Q: What does PBE give for tetragonal BiNaO2 (space group P4mm)?
A: The volume is 16.9 Å³ per atom.
Experimentally, BiNaO2 (C2/c) has a volume of 15.60 Å³/atom (diffraction).

Q: What does PET-OMat-S+D3(BJ) (machine-learned potential) give for rhombohedral Mg6S7Zn (space group R-3m)?
A: The volume is 16.9 Å³ per atom.

Task: estimate the CHGNet 0.3.0 (machine-learned potential) result for Ag4Cu3Al (space group Pmm2) (+3% biaxial strain in the (100) plane).
Answer: volume 15.8 Å³ per atom

Task: estimate the PBEsol result for rhombohedral Ba2BiO6Sb (space group R-3) (-1.6% isotropic strain within the (10-10) plane).
Answer: volume 15.3 Å³ per atom
As measured, unstrained Ba2BiO6Sb (R-3) has a volume of 15.66 Å³/atom (diffraction).

Q: What does PBEsol give for hexagonal InO3Sc (space group P63/mmc) (-3% isotropic strain within the (10-10) plane)?
A: The volume is 12.4 Å³ per atom.

Q: What does CHGNet 0.3.0 (machine-learned potential) give for thortveitite-type As2Mg2O7 (+1.6% uniaxial deformation along [100])?
A: The volume is 12.4 Å³ per atom.
When unstrained As2Mg2O7 (C2/m) is measured, the volume is 11.77 Å³/atom (diffraction).

Task: estimate the PET-OMat-S (machine-learned potential) result for orthorhombic Hf3Nb4 (space group Fmm2) (-1.5% uniaxial deformation along [010]).
Answer: volume 19.8 Å³ per atom

Task: estimate the MACE-MPA-0 (machine-learned potential) result for orthorhombic O4PbW (space group Pnna).
Answer: volume 15.0 Å³ per atom
In experiments on O4PbW (I41/a), the volume is 14.91 Å³/atom (1 K, diffraction).

Q: What does MACE-MPA-0 (machine-learned potential) give for NiFe (space group Fmmm)?
A: The volume is 11.5 Å³ per atom.
In the lab, NiFe (P4/mmm) shows a volume of 11.49 Å³/atom (diffraction).

Q: What does revPBE give for NiAs-type BiNi?
A: The volume is 20.3 Å³ per atom.

Q: What does PET-MAD-S 1.6 (machine-learned potential) give for orthorhombic HfMgZr2 (space group Pmm2) (pressurized to 2 GPa)?
A: The volume is 21.9 Å³ per atom.

Task: estimate the GFN1-xTB (tight binding) result for zincblende CGe (+3% isotropic strain within the (001) plane).
Answer: volume 12.9 Å³ per atom

Task: estimate the PBEsol result for tetragonal ordered In0.125Ga0.625Sc0.25N (space group P-42m) (+1% uniaxial deformation along [001]).
Answer: volume 12.6 Å³ per atom

Q: What does MACE-MPA-0 (machine-learned potential) give for Co2PdFe (space group P21/m) (-1.5% biaxial strain in the (001) plane)?
A: The volume is 12.5 Å³ per atom.

Task: estimate the r2SCAN result for monoclinic Fe3Ni2 (space group C2/m).
Answer: volume 11.3 Å³ per atom

Q: What does r2SCAN give for orthorhombic ordered Ta0.5Nb0.5RuCo (space group Imm2)?
A: The volume is 13.9 Å³ per atom.